compound; symmetry; case; theory; result; observed
ZrMoN₂; P3m1; -; r²SCAN; D(E) averaged from about 0.4 eV below to about 0.4 eV above E_F 0.552 states/eV per atom; -
Cd₆S₂SeTe₃; P3m1; uniaxial strain ∥ [0001]: -1%; SevenNet-l3i5 (machine-learned potential); "strain-induced change in total energy 0.505 meV/atom; uniaxial normal stress (compression negative) -0.505 GPa"; -
Ir₄Cu₃Al; I4/mmm; -; LAK; D(E) averaged from about 0.2 eV below to about 0.2 eV above E_F 1.251 states/eV per atom; -
PICl6; P-421m; at 4 GPa; r²SCAN+D3(BJ); optical transition energy (median) 8.084 eV; -
Ba5Mg; P-62m; -; HISS; calculated band gap 0.0 eV; -
Zn₄Cu₃; I4/mmm; -; GGA-PBEsol; D(E) averaged from about 0.2 eV below to about 0.2 eV above E_F 0.235 states/eV per atom; -
Sc8AsPBi6; Immm; -1% biaxial strain in the (100) plane; LDA; D(E) averaged from about 0.4 eV below to about 0.4 eV above E_F 0.273 states/eV per atom; -
WCrSi₄C₆; P3m1; +2.4% isotropic strain within the (0001) plane; r²SCAN; net spin moment 0.2 μB/atom; -
TaPtS₄; P2/m; under 2 GPa; HSE06+D3(BJ); mean atomic volume 18 Å³/atom; -
ScRu2P2; I4/mmm; -; PBEsol+DMFT; "maximum dynamically screened moment of a d shell in the paramagnetic state 0.020 μ_B; maximum short-time (τ = 0) d-shell moment 1.427 μ_B; QP mass enhancement 1.065"; -
Ti3Cr2; R-3m; -; HSE; calculated band gap 0.0 eV; -
WO2; Pbca; -; PET-OMAD-S (machine-learned potential); mean atomic volume 11 Å³/atom; WO2 (P21/c): volume 11.09 Å³/atom (diffraction)